Computed values

We ran MS2 on AlB3N3P (space group Imm2) and found that its calculated smallest direct gap is 2.506 eV. When Ge₂O₆TiZr (space group No. 25) (at 12 GPa) is calculated with PBE, the calculated smallest direct gap is 1.935 eV. When C₂Hf₃N₂Nb (space group No. 8) is calculated with PBE, the volume is 12 Å³ per atom. We ran PET-OMat-S (machine-learned potential) on BaSrZr2O6 (space group Fm-3m) and found that its longitudinal sound velocity v_l (polycrystalline) is 6.942 km/s, its aggregate shear-wave velocity V_S is 4.017 km/s and its Debye temperature derived from elastic moduli is 539.9 K. When Pt2AgZn (space group Pmmm) is calculated with optB88-vdW (remark: without LO-TO splitting), the ω_max(Γ) is 199 cm^-1. We ran PET-OMAD-S (machine-learned potential) on L12 Pt3Ag (space group Pm-3m) and found that its volume is 15 Å³ per atom. As measured, it has a volume of 14.83 Å³/atom (diffraction). We ran PBE on ordered AlAs₀.₂₅P₀.₇₅ (space group No. 215) and found that its volume is 21 Å³ per atom. When O₈Si₂TaY (space group No. 119) is calculated with SevenNet-l3i5 (machine-learned potential) (remark: without LO-TO splitting), the ω_max(Γ) is 1036 cm^-1.